1. ordered In₂.₅Al₀.₅N₂P [#156], uniaxial [11-20] strain of +2%: r2SCAN meta-GGA lattice constant a 3.655 Å, c 18.21 Å, theoretical density 5.590 g/cc, average nearest-neighbor distance 2.164 Å, shortest N–X distance (X in the first shell) 1.853 Å, longest N bond length in the first coordination shell 2.228 Å
2. C₄H₁₁NO₂Te [#31]: r²SCAN+D3(BJ) lattice constant a 8.088 Å, b lattice parameter 6.920 Å, c 6.114 Å, theoretical density 2.259 g/cc, average nearest-neighbor distance 1.217 Å
3. As₃B₂In₂Sb [#42], under 1 GPa: r2SCAN meta-GGA lattice constant a 7.596 Å, b lattice parameter 7.686 Å, c 11.72 Å, theoretical density 5.803 g/cc, average nearest-neighbor distance 2.293 Å, shortest B–X distance (X in the first shell) 2.135 Å
4. LuN₂Y [#164], +2.4% biaxial strain parallel to (0001): HSE06 hybrid DFT lattice constant a 3.493 Å, c 16.54 Å, theoretical density 8.322 g/cc, average nearest-neighbor distance 2.440 Å, shortest Y–X distance (X in the first shell) 2.453 Å, longest Y bond length in the first coordination shell 2.455 Å
5. scheelite-type LuO₄V [#88]: r2SCAN meta-GGA lattice constant a 4.983 Å, c 11.01 Å, theoretical density 7.046 g/cc, average nearest-neighbor distance 1.825 Å, shortest O–X distance (X in the first shell) 1.729 Å, longest O bond length in the first coordination shell 1.729 Å; vs lab value: LuO4V (zircon-type, I41/amd): density = 6.266 g/cm³ (single crystal, 296 K, X-ray density, single-crystal X-ray diffraction)
6. Cu₂Ni₅V [#139], +2.4% biaxial strain parallel to (001): r2SCAN meta-GGA lattice constant a 3.642 Å, c 13.33 Å, theoretical density 8.855 g/cc, average nearest-neighbor distance 2.454 Å, shortest Ni–X distance (X in the first shell) 2.447 Å, longest Ni bond length in the first coordination shell 2.575 Å
7. ordered TiNiGe₀.₂₅Si₀.₇₅ [#6], uniaxial [100] strain of +1%: DFT (PBEsol) lattice constant a 6.180 Å, b lattice parameter 3.631 Å, c 6.976 Å, theoretical density 6.186 g/cc, average nearest-neighbor distance 2.387 Å, shortest Ti–X distance (X in the first shell) 2.566 Å
8. Al₃CuRh₄ [#166]: r2SCAN meta-GGA lattice constant a 4.193 Å, c 20.59 Å, theoretical density 8.837 g/cc, average nearest-neighbor distance 2.547 Å, shortest Al–X distance (X in the first shell) 2.533 Å, longest Al bond length in the first coordination shell 2.998 Å
9. InAl5As3P3 [P3m1]: HSE06 hybrid DFT lattice constant a 3.986 Å, c 19.59 Å, theoretical density 3.496 g/cc, average nearest-neighbor distance 2.411 Å, shortest In–X distance (X in the first shell) 2.542 Å, longest In bond length in the first coordination shell 2.623 Å
10. AsCa₂I [#156]: r2SCAN meta-GGA lattice constant a 4.450 Å, c 8.055 Å, theoretical density 3.389 g/cc, average nearest-neighbor distance 2.976 Å, shortest I–X distance (X in the first shell) 3.147 Å, longest I bond length in the first coordination shell 3.297 Å
11. AlInB8P6Sb4 [Pm]: HSE06 hybrid DFT lattice constant a 6.153 Å, b lattice parameter 3.553 Å, c 14.95 Å, theoretical density 4.622 g/cc, average nearest-neighbor distance 2.064 Å, conventional unit cell angle β 97.87 degrees
12. Sc2InGaO6 [R3], -0.75% uniaxial strain along [11-20]: r2SCAN meta-GGA lattice constant a 5.304 Å, c 14.23 Å, theoretical density 5.351 g/cc, average nearest-neighbor distance 2.024 Å, shortest Sc–X distance (X in the first shell) 2.049 Å, longest Sc bond length in the first coordination shell 2.200 Å
13. FePd₉Ti₂ [#123]: DFT (PBEsol) lattice constant a 3.857 Å, c 11.56 Å, theoretical density 10.71 g/cc, average nearest-neighbor distance 2.709 Å, shortest Pd–X distance (X in the first shell) 2.694 Å, longest Pd bond length in the first coordination shell 2.760 Å
14. LaO₄SrV [#65]: r2SCAN meta-GGA lattice constant a 5.463 Å, b lattice parameter 12.57 Å, c 5.506 Å, theoretical density 5.998 g/cc, average nearest-neighbor distance 2.113 Å, minimum distance from V to any other atom 1.926 Å
15. MgMnCu4Zn2 [P4/mmm]: r2SCAN meta-GGA lattice constant a 4.175 Å, c 6.056 Å, theoretical density 7.300 g/cc, average nearest-neighbor distance 2.566 Å, shortest Mn–X distance (X in the first shell) 2.553 Å, longest Mn bond length in the first coordination shell 2.553 Å
16. Ge₂Pd₂PtSiTi₃ [#38]: r2SCAN meta-GGA lattice constant a 3.709 Å, b lattice parameter 11.36 Å, c 6.524 Å, theoretical density 8.756 g/cc, average nearest-neighbor distance 2.547 Å
17. MoS₅TeW₂ [#156]: r²SCAN+D3(BJ) lattice constant a 3.226 Å, c 19.02 Å, theoretical density 7.281 g/cc, average nearest-neighbor distance 2.443 Å
18. ordered PbSe₀.₈Te₀.₂ [#139]: r2SCAN meta-GGA lattice constant a 4.427 Å, c 31.24 Å, theoretical density 8.024 g/cc, average nearest-neighbor distance 3.080 Å
19. Hf₂RhV₃ [#166], -1% biaxial strain parallel to (0001): r2SCAN meta-GGA lattice constant a 5.081 Å, c 12.84 Å, theoretical density 10.63 g/cc, average nearest-neighbor distance 2.697 Å, shortest Hf–X distance (X in the first shell) 2.982 Å, longest Hf bond length in the first coordination shell 3.208 Å
20. C₉H₇N₅ [#2]: HSE06+D3 lattice constant a 5.685 Å, b lattice parameter 7.225 Å, c 11.29 Å, theoretical density 1.426 g/cc, average nearest-neighbor distance 1.163 Å, shortest H–X distance (X in the first shell) 1.078 Å
21. AgO₂Sb [#28]: rev-vdW-DF2 lattice constant a 4.338 Å, b lattice parameter 5.646 Å, c 5.140 Å, theoretical density 6.902 g/cc, average nearest-neighbor distance 2.062 Å
22. Cs3KRb2O6 [Imm2], +2.4% biaxial strain in the (001) plane: HSE06 hybrid DFT lattice constant a 6.453 Å, b lattice parameter 13.03 Å, c 7.223 Å, theoretical density 3.855 g/cc, average nearest-neighbor distance 2.183 Å, shortest Rb–X distance (X in the first shell) 2.834 Å
23. CoIn3 [P42/mnm], +2.25% uniaxial strain along [110]: r2SCAN meta-GGA lattice constant a 6.873 Å, c 7.027 Å, theoretical density 8.075 g/cc, average nearest-neighbor distance 2.603 Å, shortest Co–X distance (X in the first shell) 2.581 Å, longest Co bond length in the first coordination shell 3.014 Å; vs lab value: unstrained CoIn3 (P42/mnm): a = 6.829, c = 7.094 Å (diffraction)
24. IrTe₃Y₄ [#65], ordered variant in Cmmm: r2SCAN meta-GGA lattice constant a 8.844 Å, b lattice parameter 12.31 Å, c 4.219 Å, theoretical density 6.729 g/cc, average nearest-neighbor distance 2.930 Å